First-principles data

GaAl4Sb5 (Imm2) | G0W0 from r2SCAN (with r2SCAN's spin-orbit coupling added) | theoretical minimum direct band gap (G0W0+SOC) 1.80 eV | theoretical G0W0+SOC direct–fundamental gap difference 0.23 eV
Zn3BeSe4 (P-4m2), temperature: 300 | r²SCAN | κ_ph ∥ c (300 K, BTE, r2SCAN) 8.58 W m-1 K-1 | r2SCAN gain in phonon thermal conductivity at 300 K with all elements monoisotopic 5.4 %
(BF3)(PF3) (P1) | r2SCAN+rVV10 | mass per unit volume 2.20 g/cc | energy relative to competing phases 27 meV atom⁻¹ | cohesive energy 4.65 eV/atom
Be3SiAs2Se2 (P-4m2) | HSE06 | theoretical band-gap energy 1.93 eV
Ba4ZrO6 (R-3c) | r²SCAN | magnetic moment per atom 0.00 Bohr magnetons per atom
Li3ScTiV3Co5Ge5 (Cm) | optB86b-vdW | magnetic moment per atom 0.00 Bohr magnetons per atom
zinc antimonate (P42/mnm) | r2SCAN's bands fitted to HSE06's (with spin-orbit coupling) | HSE06+SOC band gap of the bands used 2.77 eV
CaSc4Se4I2 (P-3m1) | r2SCAN+rVV10 | bulk modulus K 45 GPa
HfO2 (Pbca) | r²SCAN | bulk modulus K 225 GPa [experimental value: bulk modulus 220 GPa (at room temperature, by x-ray diffraction under pressure)]
CsSnSb (Pnma) | r²SCAN | formation energy -0.41 eV/atom
molybdenum dioxydichloride (R32) | r²SCAN | shear modulus 6 GPa | elastic modulus (E) 15 GPa
Co20Os2ZnB6 (Fm-3m) | revTPSS (remark: the magnetic order is undecided) | maximum local magnetic moment 1.31 Bohr magnetons | volume magnetization μ_0M 0.76 T | unsigned degree of spin polarisation at E_F 5 %
NaSbSe2 (P3112) | r2SCAN+rVV10 | magnetic moment per atom 0.00 Bohr magnetons per atom
Au4Ge3 (I-43d) | GGA-PBEsol | magnetic moment per atom 0.00 Bohr magnetons per atom
PbFCl-type terbium oxide chloride | r²SCAN | κ_lat along the a axis at 300 K from the phonon Boltzmann equation in r2SCAN 7.63 W m-1 K-1 | κ_lat,b (300 K, BTE, r2SCAN) 7.63 W m-1 K-1 | κ_ph ∥ c (300 K, BTE, r2SCAN) 1.57 W m-1 K-1 | phonon mean-free-path at a normalised accumulated thermal conductivity of 0.5 at 300 K (Peierls–Boltzmann equation, r²SCAN) 10.3 nm | κ_L (avg., isotopically pure, 300 K, r2SCAN-BTE) 5.64 W m-1 K-1 | relative weight of four-phonon processes in the scattering of heat-conducting phonons at 300 K (r2SCAN Boltzmann transport) 10.0 %
Cd2ZnO3 (Imm2) | r²SCAN | largest principal value of the r2SCAN BTE lattice thermal conductivity tensor at 300 K 12.37 W m-1 K-1 | r2SCAN gain in phonon thermal conductivity at 300 K with all elements monoisotopic 2.9 %